First-principles data

hybrid DFT (HSE06) predicts that Th3P4-type Pa3As4 has a DOS within ~0.4 eV of EF of 0.981 states/eV per atom.
hybrid DFT (HSE06) predicts that a slab cut parallel to the (100) plane of Ca2Cu2Ga (about 8 Å thick) has a computed bandgap of 0.0 eV.
hybrid DFT (HSE06) gives Cs2InCrI6 [Fm-3m, No. 225] (remark: not the ground state) a formation enthalpy of -1.1 eV/atom.
DFT (r2SCAN) gives Rb2TeBr3ClI2 [Cm] an average distance from Br to the nearest atom of 2.720 Å and an average distance from Cl to the nearest atom of 2.563 Å.
N12-SX gives Hg2NiTeO6 [R-3, No. 148] (remark: not the ground state) a computed max. energy gap near EF of 1.803 eV, a computed E_gap (HOMO-LUMO) of 1.803 eV and a largest single-site spin moment (m_max) of 1.739 Bohr magnetons.
HSEsol gives ZnGa2SeTe3 [P1] a computed bandgap of 1.8 eV.
hybrid DFT (HSE06) predicts that LaCo3CuC [P6/mmm, No. 191] has a DOS within ~0.4 eV of EF of 0.351 states/eV per atom.
vdW-DF-cx predicts that a slab cut parallel to the (10-10) plane of Li3YAs2 (about 11 Å thick (on the ordered crystal's own axes)) has a CBM depth below vacuum of 3.5 eV.
HSE12s gives the (110) facet of PtPd4 [I4/m, No. 87] (13.0 Å film) a computed bandgap of 0.0 eV.
hybrid DFT (HSE06) gives V_W^× in NbWRuCo5 [Pmm2, No. 25] (32-atom cell) a DOS within ~0.4 eV of EF of 0.463 states/eV per atom.
WC predicts that niobium carbide [P-6m2, No. 187] has a volume per atom of 11 A^3/atom. Measurements on NbC (Fm-3m) find a volume of 11.16 Å³/atom (diffraction).
r2SCAN+SOC gives Bi_Ta (site 4 of 4) in a sheet of Ta4WSe10 (1 in 8) a DOS within ~0.4 eV of EF of 0.384 states/eV per atom.
r2SCAN+D3(BJ) gives a 2D sheet of Hf5SSe8Te [Cm, No. 8] (2 layers) a computed min. direct gap of 1.310 eV.
PET-OMat-S (machine-learned potential) predicts that V_S^× in MgCdSTe [Pmm2, No. 25] (32-atom cell, from the pure elements) has a ΔEf of 3.2 eV.
rMS-RPBEl gives the (001) facet of copper(II) tantalate [P-1, No. 2] (17.8 Å film) (remark: not the ground state) a VBM depth below vacuum of 5.0 eV.
hybrid DFT (HSE06) predicts that Ga substituting for As in Ni5SiAs [P4/mmm] (1 in 4) (remark: doubtful: it includes the strain energy of another functional's geometry) has an energy of substitution of 0.2 eV.
DFT (PBEsol) predicts that the (110) facet of Sr2Zr3O8 [C2/m, No. 12] (5.6 Å film) has a surface energy γ of 1.0 J/m2.
r2SCAN+D3(BJ) predicts that V substituting for W (site 2 of 3) in W7Mo5 [Cmmm] (1 in 14) has a DOS within ~0.4 eV of EF of 0.495 states/eV per atom.
HLE17 gives Sn_Mg (4-fold site) in magnesium orthosilicate [Cmc21, No. 36] (1 in 20) a computed max. energy gap near EF of 2.974 eV and a computed E_gap (HOMO-LUMO) of 2.974 eV. When undoped Mg2SiO4 (forsterite, Pnma) is measured, the band gap is 8.7 eV (300 K, normal-incidence specular reflectance).
SevenNet-l3i5+D3(BJ) (machine-learned potential) gives Na2Li2HfO4 [C2/m] a lowest zone-center optical phonon frequency (negative if imaginary) of 143.5 cm⁻¹.
hybrid DFT (HSE06) gives the (100) facet of FeCoPtNi [I-4m2, No. 119] (7.3 Å film) a workfunction of 4.4 eV.
DFT (r2SCAN) gives Ti6CuSe2 [P-62m, No. 189] a formation enthalpy of -0.6 eV/atom.
DFT (LDA) predicts that the (11-20) surface of Cd4ZnS5 [R3m] (6.1 Å film) has a computed bandgap of 1.9 eV.
HSE03 predicts that monoclinic zirconium molybdate [C2/c, No. 15] has a computed bandgap of 4.1 eV.